With GW (G₀W₀@PBE), we obtain for trigonal AlGaAsSb (space group P3m1, no. 156) (uniaxial strain ε = +0.8% along [0001]) a computed E_gap of 0.76 eV. Calculations on TiAl (space group P-6m2) (-0.8% biaxial strain in the (11-20) plane) with DFT-PBEsol yield a cell volume per atom of 16.3 Å³ per atom. Calculations on hexagonal TaScP2Cl2 (space group P-6m2, no. 187) with SCAN yield a density of states within about 0.2 eV of the Fermi energy of 0.539 states/eV per atom. With WC, we obtain for trigonal intermetallic Ag2CuSn (space group P3m1, no. 156) (P = 7.5 GPa) (remark: doubtful) a mean magnitude of the group velocity on the Fermi surface of 9.381 10⁵ m/s. Calculations on a 2D form of ordered HfS1.5Se0.5 with DFT-HSE06 yield an ionisation energy of 6.58 eV. With DFT-PBEsol, we obtain for trigonal strontium zinc phosphide SrZn2P2 (space group P-3m1, no. 164) (shear strain of +3% between the [11-20] and [0001] directions) an average distance from each atom to its closest neighbor of 2.540 Å, a distance from phosphorus to the closest atom in its first coordination shell of 2.423 Å and a longest P bond length in the first coordination shell of 2.500 Å. With DFT-PBEsol, we obtain for CuPt-ordered GaP0.5As0.5 (in the Al2PAs lattice) a CBM effective mass of 0.06 m_0. Calculations on orthorhombic calcium iodide CaI2 (space group Pnnm, no. 58) with PET-OMAD-S (machine-learned potential) yield a cell volume per atom of 39.7 Å³ per atom. Calculations on monoclinic magnesium bismuth vanadium oxide MgBiVO5 (space group P2_1/c, no. 14) (+1.6% isotropic strain within the (001) plane) with DFT-PBEsol yield a length of lattice vector a of 5.399 Å, a cell parameter along the b axis of 11.73 Å, a c-axis lattice parameter of 7.792 Å, a crystal density of 5.351 g/cm³, an average distance from each atom to its closest neighbor of 1.855 Å and a distance from vanadium to the closest atom in its first coordination shell of 1.690 Å. Experiment gives MgBiVO5 (P21/c) a = 5.305 Å (single crystal, single-crystal X-ray diffraction, on the paper's own axes). Experiment gives unstrained MgBiVO5 (P21/c) a density of 5.455 g/cm³ (powder, calculated from X-ray cell, X-ray diffraction). With DFT-PBEsol, we obtain for a sheet of WReSe4 an average distance from each atom to its closest neighbor of 2.508 Å, a thickness between the outermost atoms of 3.613 Å, a length of lattice vector a of 3.192 Å, a cell parameter along the b axis of 5.709 Å and a mean bond length between the Re site and its 6 nearest neighbours of 2.515 Å. With DFT-PBE, we obtain for monoclinic BiPO5 (space group Cc, no. 9) (remark: without LO-TO splitting) a maximum zone-center phonon frequency (no LO-TO splitting) of 1167 cm⁻¹. Calculations on orthorhombic SnPb2S2Se (space group Imm2, no. 44) (-3% isotropic strain within the (001) plane) with DFT-PBEsol yield a longest S bond length in the first coordination shell of 2.961 Å and an out-of-plane strain normal to (001) of 2.389 %. Calculations on a 2D form of zinc chloride ZnCl2 with DFT-PBE yield an electron affinity of 3.14 eV. With DFT-r2SCAN, we obtain for NaCl-type KI a temperature of fusion (T_fus) of 841.4 K. Measurements on it find a melting point of 682 °C (rock-salt). Calculations on tetragonal In6BP5As2 (space group I4mm, no. 107) with PET-OMAD-S (machine-learned potential) yield a cell volume per atom of 20.4 Å³ per atom. With DFT-PBEsol, we obtain for tetragonal tungsten vanadium molybdenum oxide WV2MoO10 (space group P-4, no. 81) (uniaxial strain ε = -1% along [100]) a highest spin magnetic moment among all atomic sites of 0.547 μB, a total energy per atom referenced to zero strain of 0.517 meV/atom and a σ_uniaxial (tensile > 0) of -0.942 GPa. Calculations on trigonal ordered Si0.5Ge0.5 (space group P3m1, no. 156) (+1.5% isotropic strain within the (0001) plane) with GFN1-xTB (tight binding) yield a wavenumber of the lowest-lying optical phonon at the Brillouin zone centre (negative if imaginary) of 58.39 cm⁻¹. Calculations on trigonal tantalum tungsten titanium carbide Ta4WTiC6 (space group P3m1, no. 156) with PET-OMAD-S (machine-learned potential) yield a cell volume per atom of 10.7 Å³ per atom. Calculations on tetragonal ZnAu2SiS4 (space group I-42m, no. 121) with WC yield a cell volume per atom of 20.4 Å³ per atom. With DFT-PBEsol, we obtain for tetragonal lanthanum nickel silicide LaNiSi (space group I4_1md, no. 109) (-4.5% isotropic strain within the (001) plane) a cell volume per atom of 19.0 Å³ per atom. With DFT (LDA), we obtain for trigonal lead titanium telluride Pb2Ti2Te5 (space group P-3m1, no. 164) (remark: doubtful: it includes the strain energy of another functional's geometry) an E_form of -0.43 eV/atom. Calculations on rhombohedral scandium indium aluminum oxide ScIn2AlO6 (space group R3, no. 146) (P = 5 GPa) with DFT-PBEsol yield a computed direct gap Eg,dir of 3.162 eV. With DFT-PBE, we obtain for cubic ZnSO4 (space group F-43m, no. 216) (P = 4.5 GPa) a CBM effective mass of 0.53 m_0. Calculations on monoclinic lanthanum scandium aluminum oxide La2ScAlO6 (space group P2_1/c, no. 14) with DFT-PBEsol (remark: without LO-TO splitting) yield a maximum zone-center phonon frequency (no LO-TO splitting) of 704 cm⁻¹.